First-principles data

crystal & symmetry & system & theory & remark & result & experimental value \\
\hline
Mg$_{2}$SnBr$_{6}$ & - & neutral Sn-on-Mg antisite in a sheet, 27-atom cell & PBE0@PBE & - & theoretical largest eigenvalue gap in the neighborhood of the Fermi level 4.263 eV; theoretical occupied-unoccupied gap 4.263 eV & - \\
PbF2 & Immm & Bi substituting for Pb, under +1.6% of biaxial strain in the (110) plane, 1 in 8 & PBEsol & - & theoretical largest eigenvalue gap in the neighborhood of the Fermi level 4.032 eV; theoretical occupied-unoccupied gap 0.000 eV & undoped PbF2 (phase not stated): band gap = 5.8 eV (300 K) \\
β-silicon nitride & P6$_{3}$/m & neutral vacant N site (site 1 of 2), 28-atom cell & PBE+D3(BJ) & doubtful & theoretical largest eigenvalue gap in the neighborhood of the Fermi level 1.001 eV & undoped Si3N4 (cubic spinel, Fd-3m): band gap = 4.8 eV (powder, soft X-ray absorption and emission spectroscopy) \\
ilmenite-type lithium tantalate & - & neutral O self-interstitial, 40-atom cell & HSE06@PBE & - & theoretical largest eigenvalue gap in the neighborhood of the Fermi level 5.774 eV; theoretical occupied-unoccupied gap 5.774 eV & undoped LiTaO3 (R3c): band gap = 4.7 eV \\
W2S3Se & P-3m1 & As substituting for S (site 2 of 3), 16.7% As & r²SCAN+D3(BJ) & - & theoretical largest eigenvalue gap in the neighborhood of the Fermi level 0.604 eV; theoretical occupied-unoccupied gap 0.000 eV & - \\
InGaAlSb$_{3}$ & P3m1 & neutral Al-on-Ga antisite, 24-atom cell & r²SCAN & - & theoretical largest eigenvalue gap in the neighborhood of the Fermi level 0.373 eV; theoretical occupied-unoccupied gap 0.373 eV & - \\
Ge3Si13 & Cm & - & GFN1-xTB (tight binding) & - & theoretical largest eigenvalue gap in the neighborhood of the Fermi level 0.419 eV; theoretical occupied-unoccupied gap 0.419 eV & - \\
CsBr & I4/mmm & under -1.5% of biaxial strain in the (001) plane & HSE06 & - & theoretical largest eigenvalue gap in the neighborhood of the Fermi level 5.452 eV; theoretical occupied-unoccupied gap 5.452 eV & unstrained CsBr (CsCl type, Pm-3m): band gap = 7.3 eV (mostly low-temperature values) \\
HfZrO4 & I41/a & neutral O vacancy, 24-atom cell & PBE & - & theoretical largest eigenvalue gap in the neighborhood of the Fermi level 2.621 eV; theoretical occupied-unoccupied gap 1.087 eV & - \\
Ba2AlTaO6 & Fm-3m & neutral Al vacancy, 40-atom cell & HSE06+D3(BJ)-ATM & - & theoretical largest eigenvalue gap in the neighborhood of the Fermi level 3.853 eV; theoretical occupied-unoccupied gap 0.000 eV; total spin magnetic moment of the cell 3 μB; maximum local spin moment 0.414 μB & - \\
AgAuO & Cmme & neutral Au-on-Ag antisite, 24-atom cell & r²SCAN & - & theoretical largest eigenvalue gap in the neighborhood of the Fermi level 0.792 eV; theoretical occupied-unoccupied gap 0.792 eV & - \\
Sc$_{2}$AlN$_{3}$ & P-3m1 & Zn substituting for Al, 1 in 4 & WC & - & theoretical largest eigenvalue gap in the neighborhood of the Fermi level 0.592 eV; theoretical occupied-unoccupied gap 0.000 eV & - \\
BiSbSeTe$_{2}$ & - & atomically thin sheet & HSE06@PBE & - & theoretical largest eigenvalue gap in the neighborhood of the Fermi level 1.292 eV; theoretical occupied-unoccupied gap 1.292 eV & - \\
ordered K$_{0.25}$Na$_{0.75}$I & Pm-3m & Te substituting for I (next to 6 Na), 1 in 16 & optB88-vdW & - & theoretical largest eigenvalue gap in the neighborhood of the Fermi level 3.028 eV; theoretical occupied-unoccupied gap 0.000 eV & - \\
In2PAs & Pm & - & PBE+D3(BJ) & - & theoretical largest eigenvalue gap in the neighborhood of the Fermi level 0.228 eV; theoretical occupied-unoccupied gap 0.228 eV & - \\
MgZn$_{2}$O$_{3}$ & R3 & - & PBEsol & - & theoretical largest eigenvalue gap in the neighborhood of the Fermi level 1.425 eV; theoretical occupied-unoccupied gap 1.425 eV & MgZn2O3 (alloy, P63mc): band gap = 3.99 eV (film, optical transmission) \\